First-principles data

SrHfC3N6 (R3), +0.75% shear strain between [0001] and [1-100] | PBE0@PBE | calculated minimum direct band gap: 5.790 eV
orthorhombic BaI2 (Pnma, no. 62) | GW (G0W0 from PBEsol) | calculated minimum direct band gap: 5.084 eV
AlGa2N3 (P3m1, no. 156), P3m1 chemical order, 17% hetero-pairs | r2SCANh | calculated minimum direct band gap: 3.571 eV [experiment: AlGa2N3 (alloy, P63mc): band gap 4.09 eV (film, photoluminescence peak)]
SrFCl (P4/nmm) | LDA | calculated minimum direct band gap: 5.537 eV
Ca2H2ClBr (P4mm, no. 99), -2% biaxial strain parallel to (001) | PBE+D3(BJ) | calculated minimum direct band gap: 3.947 eV
ordered PbHf0.5Ti0.5O3 (Pmm2, no. 25) | mBJ | calculated minimum direct band gap: 2.959 eV
α-LiSiNO, -1.2% uniaxial deformation along [010] | HSE06@PBE | calculated minimum direct band gap: 6.956 eV
AlIn2As3 (P3m1, no. 156), -3.6% [11-20] uniaxial strain, lateral dimensions fixed | B3LYP | calculated minimum direct band gap: 1.298 eV
hexagonal Y2O3 (P-3m1, no. 164) | HSE06 | calculated minimum direct band gap: 5.911 eV [experiment: Y2O3 (cubic, Ia-3): band gap 5.6 eV]
SnSiO4 (P21/c), +1.2% biaxial strain in the (001) plane | PBEsol | calculated minimum direct band gap: 1.935 eV
InSc2YN4 (I4/mmm, no. 139), shear strain of +6.75% between the [110] and [001] directions | HSEsol | calculated minimum direct band gap: 1.529 eV
NaTaS3 (R3m), at 2 GPa | GW (G0W0 from PBE) | calculated minimum direct band gap: 2.350 eV